DFT results

According to B3LYP, sodium tungstate in Fd-3m, No. 227 has a calculated band-gap energy of 6.98 eV.

According to PBE0, anti-CdCl2-type diyttrium carbide has a calculated minimum direct band gap of 0.76 eV.

Experimentally, CsCuS6 (P-1) has a band gap of 2.2 eV. According to HSE06 with spin-orbit coupling, CsCuS$_6$ in P-1, No. 2 (on the r2SCAN+rVV10 structure) has a calculated band-gap energy of 1.86 eV.

In the lab, Bi2S3 (Pnma) shows a static permittivity of 100 (single crystal). At the DFT (PBEsol) level, bismuthinite (bismuth sulfide) in Pnma, No. 62 shows an ε$_s$ of 67.5.

Experiment gives Cs2MgGe3Se8 (P212121) a volume of 30.95 Å³/atom (293 K, diffraction). At the revTPSS level, Cs$_2$MgGe$_3$Se$_8$ in P2$_1$2$_1$2$_1$, No. 19 shows an atomic volume of 33.6 Å^3/atom.

Measurements on Na2ZnSn2S6 (Fdd2) find a = 12.951, b = 23.58, c = 7.285 Å (293 K, diffraction, on the paper's own axes). At the DFT (PBE) level, Na2ZnSn2S6 in Fdd2 shows a lattice parameter along the a axis of 13.158 angstrom, a unit-cell edge length b of 24.021 angstrom and a c-axis lattice parameter of 7.423 angstrom.

According to B3LYP, santarosaite (copper metaborate) has a μ$_{spin}$(Cu) of 0.74 Bohr magnetons.

When Fe3Al (Fm-3m) is measured, a = 5.792 Å (BiF3 type (D03)). At the MS2 level, D03 triiron aluminide shows a lattice parameter along the a axis of 5.635 angstrom.

As measured, BaNd2CuO5 (P4/mbm) has a = 6.695, c = 5.819 Å (diffraction). According to PBE0, brown phase BaNd$_2$CuO$_5$ has a lattice parameter along the a axis of 6.710 angstrom and a c-axis lattice parameter of 5.822 angstrom.

Experiment gives Nb2SnC (P63/mmc) a Young's modulus of 216 GPa. At the HSEsol level, niobium tin carbide MAX phase shows an isotropic shear modulus of 99.3 GPa, an E (polycrystalline average) of 254 GPa, an orientation-averaged Poisson's ratio of 0.280, a C$_{11}$ of 300 GPa, a C$_{12}$ of 115 GPa and a C$_{13}$ of 151 GPa.

Experiment gives HgCr2S4 (Fd-3m) a = 10.206 Å (spinel). According to RPBE, mercury chromium sulfide in Fd-3m, No. 227 has a lattice parameter along the a axis of 10.453 angstrom.

As measured, NaBr (Fm-3m) has a C44 of 9.7 GPa (rock-salt, single crystal, 293 K). At the vdW-DF2 level, rock-salt sodium bromide in Fm-3m, No. 225 shows a C$_{33}$ of 42.9 GPa, a C$_{44}$ of 10.4 GPa and a C$_{66}$ of 10.4 GPa.

Measurements on SrSiO3 (C2/c) find a = 12.305, b = 7.129, c = 10.861 Å (single crystal, single-crystal diffraction, on the paper's own axes). According to optB88-vdW, α-SrSiO3 in C2/c has a lattice parameter along the a axis of 12.347 angstrom, a unit-cell edge length b of 7.154 angstrom, a c-axis lattice parameter of 10.952 angstrom and a unit cell parameter beta of 111.49 °.

Measurements on Cs2W3O9(TeO3) (P63) find a volume of 16.03 Å³/atom (296 K, diffraction). At the DFT (r2SCAN) level, Cs2W3O9(TeO3) in P63 shows an atomic volume of 16.3 Å^3/atom.

According to DFT-LDA, CsYTe$_3$O$_8$ in R-3, No. 148 has a calculated band-gap energy of 3.32 eV.

At the mTASK level, K$_2$Mn(SO$_4$)$_2$·2H$_2$O in P-1, No. 2 (on the r2SCAN+U structure) shows a calculated minimum direct band gap of 6.67 eV.

Experiment gives NiSi (Pnma) a Young's modulus of 132 GPa (average in polycrystalline thin film). According to revPBE+D3, MnP-type nickel monosilicide has an isotropic shear modulus of 86.1 GPa, an E (polycrystalline average) of 223 GPa, an orientation-averaged Poisson's ratio of 0.294, a C$_{11}$ of 294 GPa, a C$_{12}$ of 181 GPa and a C$_{13}$ of 89.2 GPa.

As measured, Cr7C3 (Pnma) has a formation enthalpy of -149.2 kJ/mol (298 K, adiabatic oxygen combustion calorimetry). According to OFR2, heptachromium tricarbide in Pnma, No. 62 has a ΔE$_f$ of -0.11 eV atom⁻¹.

Measurements on NiTiO3 (R-3) find a saturation moment per atom of 0.446 μB (in a saturating field, 1.5 K, pulsed-field magnetisation). At the vdW-DF2 level, ilmenite NiTiO3 in R-3 (remark: in its own antiferromagnetic order) shows a total magnetic moment per atom of 0.00 Bohr magnetons per atom.

At the PBE0 level, YNi2B2C in I4/mmm shows a ΔE$_f$ of -0.49 eV atom⁻¹.

When YCo3B2 (P6/mmm) is measured, a = 5.051 Å (298 K). At the r2SCANh level, YCo$_3$B$_2$ in P6/mmm, No. 191 shows a lattice parameter along the a axis of 5.054 angstrom and a c-axis lattice parameter of 2.934 angstrom.

According to G₀W₀@r2SCAN, scheelite-type BaWO4 in I41/a (on the r2SCAN structure) has a calculated minimum direct band gap of 7.45 eV.

As measured, GdRh (Pm-3m) has a volume of 20.27 Å³/atom (diffraction). According to revPBE+D3, B2 GdRh has an atomic volume of 19.6 Å^3/atom.

Measurements on TlInP2Se6 (P-1) find a volume of 26.06 Å³/atom (175 K, diffraction). According to vdW-DF2, TlInP$_2$Se$_6$ in P-1, No. 2 has an atomic volume of 30.6 Å^3/atom.